We ran SOGGA on Gd2S2Te (space group P-3m1) (on the lattice of Ac2S2Te) and found that its largest spin moment on one atom is 6.769 μB. When BP (boron phosphide) (space group P6_3/mmc) ((0001) in-plane biaxial strain of +0.75%) is calculated with rev-vdW-DF2, the volume is 17.5 Å³/atom. Experimentally, unstrained BP (F-43m) has a volume of 11.77 Å³/atom (diffraction).